Computed values

Compound; Symmetry; Method; Remark; Computed band gap Eg [eV]; experiment
CsCeS₃; C2/m; HSE06; -; 1.30; -
Ca₂Ag₅Al₅; Amm2; r²SCAN; -; 0.00; -
LaGaN; R-3m; HSE06; -; 0.00; -
Sc₂Zr₂O₇; C2/m; HSE06; -; 5.95; -
AsOF; Pna2₁; HSE06; -; 5.43; -
Y₄ZnN₃; P6₃/mmc; HSE06; -; 0.00; -
Sr₃La₄O₉; R3; HSE06; -; 4.59; -
Sn₃(PO₄)F₃; R3; HSE06; -; 4.88; optical gap = 4.31 eV (at room temperature, by diffuse reflectance, on a powder)
Ti₆PdPt; Pm3̄; r²SCAN; -; 0.00; -
IrSbAs; P2₁/c; HSE06; -; 0.56; IrSbAs (phase not stated): band gap = 0.4 eV (ceramic, thermal gap, approximate, from data up to 800 K, resistivity vs temperature)
Hf₂ON₂; P2/c; HSE06; -; 3.20; -
FrSnAs; P6₃mc; HSE06; -; 0.48; -
C₂₂H₂₀CuN₄O₆; P1̄; HSE06; -; 3.32; -
Rb2Ho2PaSe6; C2/m; r2SCAN+rVV10; 4f levels left out; 0.80; -
CaEuCd₂Pb₂; P3m1; HSE06; -; 0.00; -
Tl₃PaPu₂Te₆; C2/m; HSE06; -; 0.64; -
La4MgMn3O12; P-1; HSE06; -; 0.00; -
Ba₂MgPd₃As₄; P4̄m2; r²SCAN; -; 0.00; -
Tl₃ErSc₂Te₆; C2/m; HSE06; 4f levels left out; 0.67; -
EuUBr₆; C2/c; HSE06; -; 1.19; -
InCrTaO6; P42nm; HSE06; -; 1.82; -
C₅H₄O₂N₄; P1̄; HSE06; -; 4.19; -
RaSrMgWO₆; F4̄3m; HSE06; -; 4.34; -
Sr₂LaSbO₆; Fm3̄m; HSE06; -; 5.09; -